Formula & Symmetry & Method & Result & measured \\
\hline
Li2CaMgF6 & R3 & HSE06 & calculated smallest direct gap 9.699 eV & - \\
Co$_{2}$W & Fd$\bar{3}$m, no. 227 & EAM (force field) & bulk modulus 226 GPa & - \\
Sn$_{3}$InNi$_{2}$ & P$\bar{4}$m2, no. 115 & HSE06 & calculated band gap 0.0 eV & - \\
CaIrO3 & P6322 & HISS & calculated band gap 0.0 eV & CaIrO3 (post-perovskite, Cmcm): band gap = 0.34 eV (resistivity) \\